Calculated properties

## orthorhombic GdScO3, +2% [100] uniaxial strain
B1WC results
largest spin moment on one atom: 6.834 μB

## wolframite-type NiMoO4, (010) in-plane biaxial strain of -2%
PBEsol+SOC results
remark: not the ground state
largest spin moment on one atom: 1.503 μB
largest orbital moment on one atom, in size: 0.147 μB
experiment: unstrained NiMoO4 (C2/m): ordered moment = 1.62 μB (for Ni, 1.5 K, neutron powder diffraction)

## Gd2O2S in P-3m1, on the lattice of Er2O2S
hybrid DFT (HSE06) results
largest spin moment on one atom: 6.853 μB
experiment: unstrained Gd2O2S (P-3m1): ordered moment = 6.78 μB (powder, for Gd, 1.8 K, magnetisation plateau above 12 T)

## Ti3Cu in Fm-3m
DFT (r2SCAN) results
remark: doubtful
largest spin moment on one atom: 1.640 μB

## LiFeF6 in R-3, No. 148, shear strain of +5.4% between the [0001] and [11-20] directions
LDA+U results
remark: doubtful: it relaxed to a cell whose proportions differ from the given one's by over 8%
largest spin moment on one atom: 2.640 μB
energy relative to the unstrained cell: 3.191 meV/atom
shear stress: 1.917 GPa

## stannite Cu2MnSnS4 in I-42m
DFT (r2SCAN) results
largest spin moment on one atom: 4.304 μB
experiment: ordered moment = 4.28 μB (single crystal, for Mn, 2 K, single-crystal neutron diffraction)

## CsNdSe2 in R-3m, No. 166, lattice fixed to that of CsNdS2
hybrid DFT (HSE06) results
largest spin moment on one atom: 2.994 μB

## Cu2MnSiSe4 in I-42m, No. 121, +1.6% biaxial strain in (001), no Poisson relaxation
M06-SX results
largest spin moment on one atom: 4.569 μB

## CoMnCr4Se8 in F-43m
DFT (r2SCAN) results
remark: not the ground state
largest spin moment on one atom: 4.343 μB

## ordered MgVI1.5Br2.5 in Cm, No. 8
SCAN0 results
remark: not the ground state
largest spin moment on one atom: 2.696 μB

## Li3GdAs2 in P-3m1, No. 164
PBEsol+U results
largest spin moment on one atom: 6.894 μB

## PtNO2F6 in Cmmm, No. 65
HSE06+D3(BJ) results
remark: doubtful: it relaxed to a cell whose proportions differ from the given one's by over 8%
largest spin moment on one atom: 0.498 μB

## AgMn2InTe4 in I-42m, No. 121, (001) in-plane biaxial strain of +0.75%
PBEsol+U results
largest spin moment on one atom: 4.551 μB

## CaCoS2O8 in C2/m, No. 12
DFT (PBEsol) results
largest spin moment on one atom: 2.543 μB

## C2CuN2S2 in P21/c, No. 14
rVV10 results
largest spin moment on one atom: 0.431 μB
experiment: C2CuN2S2 (triclinic chain structure, P-1): ordered moment = 0.3 μB (for Cu, 1.4 K, powder neutron diffraction)

## ordered Cs0.5Rb1.5NiO2 in Amm2, No. 38
r2SCAN+rVV10 results
largest spin moment on one atom: 1.315 μB
energy of mixing from Cs2NiO2 and Rb2NiO2 in the I4/mmm structure: 8.373 meV/atom

## Sr2CrO2Cl2 in I4/mmm, No. 139, lattice fixed to that of Sr2CoO2Cl2
hybrid DFT (HSE06) results
largest spin moment on one atom: 3.235 μB

## Cd3Mn3Se4Te2 in P3m1, No. 156
HLE17 results
remark: not the ground state
largest spin moment on one atom: 4.556 μB

## FeZnSn2O6 in R3, No. 146
hybrid DFT (HSE06) results
largest spin moment on one atom: 3.769 μB

## MgFeF6 in R-3, No. 148, (0001) in-plane biaxial strain of +0.8%
hybrid DFT (HSE06) results
largest spin moment on one atom: 3.578 μB

## SrMoF6 in P312, No. 149
BLYP results
largest spin moment on one atom: 1.064 μB

## CuCrO2 in Cmcm, No. 63, external pressure of 1.5 GPa
DFT-LDA results
largest spin moment on one atom: 2.820 μB
experiment: CuCrO2 (R-3m): ordered moment = 2.8 μB (for Cr, give or take 0.2, the largest moment of an elliptical helix, at 5 K, by neutron diffraction, on a single crystal)

## SrPbFeNbO6 in F-43m
r2SCAN+SOC results
remark: not the ground state
largest spin moment on one atom: 4.133 μB
largest orbital moment on one atom, in size: 0.013 μB

## Mn2OSe in I-42d, on the lattice of Zn2OSe
hybrid DFT (HSE06) results
largest spin moment on one atom: 4.182 μB